Calculated properties

Compound, Symmetry, Method, Remark, Result, measured
BaGaAlTe4, #125, r2SCAN+rVV10, -, volume 34.8 Å³/atom, -
Co2ClF5, #5, r2SCAN, -, largest altermagnetic splitting 0.23 eV; mean altermagnetic splitting 0.052 eV; lead of the best altermagnetic order over the best other 13.8 meV per magnetic atom, -
LaCrMoO6, #15, r2SCAN+U, -, largest atomic moment 2.29 μB; magnetisation 0.00 T; lead of parallel spins over the best other order -47.7 meV per magnetic atom, -
BaPd2Ge2, I4/mmm, r2SCAN, -, energy of formation -0.69 eV/atom, -
SmNiBi, #216, PBEsol, 4f levels left out, calculated band gap 0.30 eV, -
MgTi2CN2, #164, r2SCAN+rVV10, -, volume 9.9 Å³/atom, -
NaBa2IO6, #225, an optimally tuned hybrid with spin-orbit coupling, -, calculated band gap 5.49 eV, -
Rb3VO4, P21, r2SCAN, -, electronic permittivity by r2SCAN 2.73, -
LiVTe2, #12, r2SCAN, -, energy of formation -0.79 eV/atom, -
Mn4CoNiPt2, #123, r2SCAN, -, density 10.99 g/cm³; cohesive energy 4.68 eV/atom; states at Fermi level 0.17 per eV per atom, -
Cu2MnGeSe4, Pmn21, r2SCAN, -, density 5.30 g/cm³; energy above competing phases 12 meV/atom; cohesive energy 3.58 eV/atom, "density 5.26 g/cm³ (orthorhombic, calculated from lattice parameters)"
Zr3Co4Sn, R-3m, r2SCAN, -, largest atomic moment 1.49 μB; magnetisation 0.36 T; size of the spin polarisation at Fermi level 100 %; lead of parallel spins over the best other order 108 meV per magnetic atom, -
La3Cu3Sb4, #220, r2SCAN, -, net moment 0.00 μB/atom, -
CsOs(PO4)2, #147, r2SCAN, -, calculated band gap 1.07 eV, -
MnTaBr6, #58, r2SCAN+U+rVV10, -, volume 29.3 Å³/atom, -
Cs2FeO4, #11, PBE, -, largest atomic moment 1.18 μB; magnetisation 0.00 T; lead of parallel spins over the best other order -1 meV per magnetic atom, -
Bi2Th3O8I2, #166, r2SCAN+rVV10, -, density 8.84 g/cm³; energy above competing phases 61 meV/atom; cohesive energy 6.25 eV/atom, -
LiMnAs, #129, HSE06, -, volume 18.8 Å³/atom, volume 18.72 Å³/atom (diffraction)
SmRu2SiC, Cmcm, PBE, -, volume 15.5 Å³/atom, -
BaCaSb, #189, r2SCAN+rVV10, -, net moment 0.33 μB/atom, -
Pa2Rh2Sn, #127, r2SCAN, -, net moment 0.00 μB/atom, -
CaNiSb, #129, r2SCAN+rVV10, -, calculated band gap 0.00 eV, -
LaThVN4, #4, r2SCAN+rVV10, -, energy of formation -1.59 eV/atom, -
Cu3Be2B2S7, #5, PBE, -, volume 14.9 Å³/atom, -